[r2SCAN] ordered Au₄Cu₃In₀.₅Ga₀.₅ (#65): average volume per atom = 15.4 Å³ per atom
[HSE06] SnHg₃S₄ (#215): average volume per atom = 27.8 Å³ per atom
[PBEsol] SrPbSSe (#160): average volume per atom = 27.7 Å³ per atom
[r2SCAN] hcp Co (P63/mmc): average volume per atom = 10.6 Å³ per atom; vs lab value: volume = 11.07 Å³/atom (diffraction)
[PET-OMat-S (machine-learned potential)] Ca₃FeN₃ (#63): average volume per atom = 15.4 Å³ per atom
[PET-OMAD-S (machine-learned potential)] Sn₃Sb₂As (#139): average volume per atom = 26.6 Å³ per atom
[rVV10] ZrSnS₃Se (#31): average volume per atom = 24.5 Å³ per atom
[r2SCAN+rVV10] MoO₂Cl₂ (molybdenum dichloride dioxide) (#26): average volume per atom = 23.9 Å³ per atom
[PET-OMat-S (machine-learned potential)] RhNi2Te6 (P-31m): average volume per atom = 23.8 Å³ per atom
[SevenNet-0 (machine-learned potential)] WInO₄ (#65) (remark: doubtful: it relaxed to a cell whose proportions differ from the given one's by over 8%): average volume per atom = 12.7 Å³ per atom
[PET-OMat-S (machine-learned potential)] Mg₅YAg₆ (#10): average volume per atom = 19.7 Å³ per atom
[MACE-MPA-0 (machine-learned potential)] Ti₅N (#15): average volume per atom = 15.0 Å³ per atom
[WC] Cd₂TaNbO₇ (#8): average volume per atom = 15.4 Å³ per atom
[r2SCAN] HfSn₂GeO₈ (#65): average volume per atom = 11.5 Å³ per atom
[BLYP] Sr₃GaO (#221): average volume per atom = 28.5 Å³ per atom
[HSE06] ZnLaSn (I4/mmm): average volume per atom = 26.5 Å³ per atom